We ran r²SCAN+D3(BJ) on chalcopyrite CuBSe2 (I-42d) (+1% biaxial strain in the (001) plane) and found that its calculated direct gap Eg,dir is 1.603 eV. We ran DFT-PBEsol on rhombohedral Er2BiTe (R-3m, no. 166) (remark: doubtful) and found that its mean density of states in a window of roughly ±0.2 eV centred on EF is 3.803 states/eV per atom. We ran PET-OMAD-S (machine-learned potential) on hexagonal HfPdSi (P-62m, no. 189) and found that its θD from the mean sound velocity is 349.6 K. When tetragonal MgSnBi2 (I-42d, no. 122) is calculated with PET-OMat-S (machine-learned potential), the C44 is 14.10 GPa, the ν_VRH is 0.358, the aggregate compressional wave velocity VP is 2.668 km s⁻¹, the polycrystalline shear wave velocity is 1.254 km s⁻¹ and the θD from the mean sound velocity is 123.6 K. When Sc2GeSe (R-3m) (+3.38% shear strain between [0001] and [1-100]) is calculated with HISS, the mean density of states in a window of roughly ±0.2 eV centred on EF is 0.093 states/eV per atom, the total energy per atom referenced to zero strain is 4.809 meV per atom and the shearing stress (τ) is 2.208 GPa. When Ca2BiCl (R-3m) is calculated with optB88-vdW, the bulk modulus B is 28 GPa. When BaSrCaFeO6 (F-43m) is calculated with DFT-r2SCAN, the lowest q = 0 optical phonon frequency ν_opt (minus sign if imaginary) is -31.95 cm⁻¹. We ran DFT (LDA) on Li2TiF6 (P-31m) (remark: doubtful) and found that its electron effective mass m* is 8.33 mₑ. We ran DFT-r2SCAN on monoclinic Li4Sr3SnSiN6 (Cm, no. 8) and found that its formation energy per atom is -0.80 eV atom⁻¹. When monoclinic Ga2Al2N3Sb (Cm, no. 8) is calculated with HSE03+SOC, the V/N is 15.3 Å3/atom. When cubic Mg2GeO4 (Fd-3m, no. 227) (uniaxial strain ∥ [001]: -3%) is calculated with DFT-HSE06, the lowest q = 0 optical phonon frequency ν_opt (minus sign if imaginary) is 198.2 cm⁻¹. When InNiSn (F-43m) is calculated with DFT-HSE06, the formation energy per atom is -0.24 eV atom⁻¹. We ran DFT-HSE06 on pirquitasite (Ag2ZnSnS4) (I-4, no. 82) and found that its calculated band-gap energy is 1.69 eV. Experiment gives Ti2Cd (I4/mmm) a volume of 18.36 Å³/atom (diffraction). When Ti2Cd (I4/mmm) is calculated with DFT-PBEsol, the V/N is 17.6 Å3/atom. When triclinic CdPb3Ga4O10 (P1, no. 1) is calculated with CAM-B3LYP, the calculated band-gap energy is 6.26 eV. We ran DFT-r2SCAN on triclinic KYIn2I5Cl (P1, no. 1) and found that its calculated band-gap energy is 3.00 eV.